Calculated properties

| compound | symmetry | system | method | remark | result | measured |
|---|---|---|---|---|---|---|
| SnPtSSe3 | P3m1 | - | rev-vdW-DF2 | - | density of states within about 0.2 eV of the Fermi level 0.149 states/eV per atom | - |
| trigonal Cd3SeTe2 | P3m1, #156 | - | HSE06@PBE | - | theoretical band gap 0.92 eV | - |
| Zr4Ta3N7 | C2/m | - | PBEsol | - | density 10.66 g/cm³; mean distance to the nearest neighbour 2.209 Å; lattice constant a 13.79 Å; lattice constant b 3.165 Å; lattice constant c 7.731 Å; β of the conventional cell 111.9 ° | - |
| SrGa2H2 | P-3m1 | - | WC | doubtful: it includes the strain energy of another functional's geometry | energy of formation -0.44 eV per atom | - |
| wurtzite gallium phosphide | - | - | PBE | - | volume 20.9 Å³ per atom | GaP (F-43m): volume 20.24 Å³/atom (diffraction) |
| rhombohedral zinc tin nitride | R3m, #160 | - | r2SCAN | - | volume 13.6 Å³ per atom | - |
| orthorhombic ordered TiSe0.5S0.5 | Pmm2, #25 | +1.2% isotropic strain within the (010) plane | SevenNet-l3i5 (machine-learned potential) | - | volume 16.6 Å³ per atom | - |
| rhombohedral Zn7S4Se3 | R3m, #160 | - | TPSS | doubtful: it includes the strain energy of another functional's geometry | energy of formation -0.72 eV per atom | - |
| tetragonal ZrNbCN | P4mm, #99 | uniaxial strain ∥ [001]: -3% | r2SCAN | - | density of states within about 0.4 eV of the Fermi level 0.357 states/eV per atom; energy relative to the unstrained cell 21.43 meV/atom; uniaxial stress, positive in tension -20.76 GPa | - |
| hexagonal Y2InGaO6 | P-6m2, #187 | - | PBEsol | - | energy of formation -2.73 eV per atom | - |
| rhombohedral Ti7CN6 | R-3m, #166 | uniaxial strain ∥ [1-100]: -2.4% | PBEsol | - | density of states within about 0.4 eV of the Fermi level 0.370 states/eV per atom; energy relative to the unstrained cell 8.335 meV/atom; uniaxial stress, positive in tension -11.84 GPa | - |
| zinc-blende cadmium sulfide | F-43m, #216 | uniaxial strain ∥ [111]: -0.75% | revPBE+D3 | - | lowest optical phonon at the zone centre (negative if imaginary) 248.9 cm⁻¹ | - |